covellite CuS [P63/mmc]; MACE-MPA-0 (machine-learned potential); cell volume per atom: 17 A^3/atom [measured: volume 17.04 Å³/atom (diffraction)]